First-principles data

BaSnS2 [P21/c], +3% biaxial strain in the (010) plane, other dimensions held by PET-OMat-S (machine-learned potential) → strain energy E_s 12.22 meV per atom, mean in-plane normal stress in the tension-positive convention 1.892 GPa
GaIn2AlN2As2 [P2], uniaxial strain ∥ [010]: +0.8% by MACE-MPA-0 (machine-learned potential) → strain energy E_s 0.215 meV per atom, axial stress under uniaxial loading (tensile positive) 0.458 GPa
HfMoTe4 [Pm], on the lattice of TiMoTe4 by rev-vdW-DF2 → mean density of states in a window of roughly ±0.4 eV centred on E_F 0.579 states/eV per atom
α-quartz silica, -1% equibiaxial strain in (0001) by non-SCC DFTB (tight binding) → cell volume per atom 12.1 Å³ per atom; vs measured: unstrained SiO2 (P3221): volume = 12.56 Å³/atom (298 K, diffraction)